DFT (PBEsol) gives Cu1 Ga4 In1 S8 (P$\bar{4}$2m) a calculated lowest direct bandgap of 0.947 eV.
r2SCAN meta-GGA predicts that Ba2LaAsO6 (C2/m) has a calculated lowest direct bandgap of 4.581 eV.
evGW0@r2SCAN gives As1 Be1 Cs1 (C2/m) a calculated lowest direct bandgap of 2.804 eV.
DD-RSH-CAM gives scheelite-type ZrSiO$_{4}$ (external pressure of 15 GPa) a calculated lowest direct bandgap of 7.890 eV.
HISS predicts that Sn6SiO8 (F-43m) has a calculated lowest direct bandgap of 2.842 eV, a Hill shear modulus of 24.14 GPa, a Young's modulus E in the Hill approximation of 61.65 GPa, an elastic stiffness c11 of 67.58 GPa, an elastic stiffness c12 of 35.25 GPa and an elastic stiffness c44 of 31.60 GPa.
HSE06 hybrid DFT predicts that chalcopyrite CuInS$_{2}$ (I$\bar{4}$2d) has a calculated lowest direct bandgap of 1.201 eV. As measured, it has a band gap of 1.55 eV (bulk).
HSE06 hybrid DFT predicts that Ca3 O1 Si1 (Imma) (with the lattice vectors of Sr$_{3}$SiO) has a calculated lowest direct bandgap of 0.897 eV. Experiment gives unstrained Ca3 O1 Si1 (Imma) a band gap of 0.87 eV (powder, diffuse reflectance).
DFT-LDA gives ordered Mg$_{0.5}$Zn$_{0.5}$S$_{0.5}$Se$_{0.5}$ (P6$_{3}$mc) (external pressure of 4 GPa) a calculated lowest direct bandgap of 2.175 eV.